DFT results

Ca3MoO6 (P2_1/c, #14) by HSEsol → theoretical band-gap energy 3.91 eV
Tl2Pt3SnS6 (P-3m1, #164) by HSE06 → theoretical band-gap energy 1.79 eV
Lu3PtAl3Ge2 (P-62m, #189) by r2SCAN+rVV10 → theoretical band-gap energy 0.00 eV
Ti3SiO8 (P-43m) by DD-r2SCANH → theoretical band-gap energy 3.86 eV
Cd3Se2S (Cmc2_1, #36) by HSE06 → theoretical band-gap energy 1.78 eV
Ca4Bi6O13 (Amm2, #38) by HSE06 → theoretical band-gap energy 2.90 eV; vs experimental value: band gap 2.82 eV (powder, diffuse reflectance)
TeSe5 (C2) by HSE06 → theoretical band-gap energy 1.37 eV
Ca2CdSb2 (Pnma, #62) by HSE06+D3 → theoretical band-gap energy 0.57 eV
Bi6ZrO12 (R-3, #148) by HSE06 → theoretical band-gap energy 0.00 eV
Ba3Pd4As4 (C2/m, #12) by r²SCAN → theoretical band-gap energy 0.00 eV
ZnSnBiAs (R3m) by r2SCAN+rVV10 → theoretical band-gap energy 0.00 eV
Li5Fe3Sb2O10 (P1) by r2SCAN+U → theoretical band-gap energy 1.76 eV
Ba5Ti2N6 (P-1, #2) by HSE06+D3 → theoretical band-gap energy 2.50 eV
Ba2YInTe5 (Cmc21) by HSE06 → theoretical band-gap energy 1.40 eV; vs experimental value: band gap 1.36 eV (powder, diffuse reflectance)
Pb2WO5 (C2/m, #12) by HSE06 → theoretical band-gap energy 4.21 eV; vs experimental value: optical gap 3.9 eV (at an unstated temperature, by ultraviolet and visible reflectance, on a powder)
tolovkite (IrSbS) (P2_13, #198) by DD-r2SCANH with spin-orbit coupling → theoretical band-gap energy 1.93 eV
Ho2Co12Si7 (P-6, #174) by r²SCAN (remark: 4f levels left out) → theoretical band-gap energy 0.00 eV
AuCrS2 (R-3m) by r²SCAN → theoretical band-gap energy 1.18 eV
AlPSe2S2 (C2, #5) by HSE06 → theoretical band-gap energy 2.77 eV
Ba2GeTe2Se2 (P21/m) by HSE06 → theoretical band-gap energy 1.27 eV
wurtzite BeO (P63mc) by HSE06 → theoretical band-gap energy 9.58 eV; vs experimental value: band gap 10.63 eV (wurtzite, 77 K, direct)
Ce(AsO4)F (Pnma, #62) by HSE06 → theoretical band-gap energy 3.29 eV
lutetium carbodiimide (Lu2(CN2)3) (R-3c, #167) by r²SCAN → theoretical band-gap energy 4.51 eV
HgGa4Sb4Te (R3m, #160) by HSE06 → theoretical band-gap energy 0.47 eV
TiVGaN (P63mc), no spin by r²SCAN → theoretical band-gap energy 0.00 eV
HgGaSbTe (I2_12_12_1, #24) by HSEsol → theoretical band-gap energy 0.42 eV
Ho2NiMnO6 (P2_1/c, #14) by r2SCAN+U (remark: 4f levels left out) → theoretical band-gap energy 2.14 eV
GdHIF (R-3m, #166) by HSE06 → theoretical band-gap energy 4.41 eV
Mg2CdZn2Se5 (Imm2, #44) by HSE06 → theoretical band-gap energy 2.38 eV
TlTiSbO6 (P312, #149) by r2SCAN+U+rVV10 → theoretical band-gap energy 2.08 eV
NaCuSe2 (Pnnm, #58) by HSE06 → theoretical band-gap energy 0.91 eV
TaBe3 (R-3m, #166) by r²SCAN → theoretical band-gap energy 0.00 eV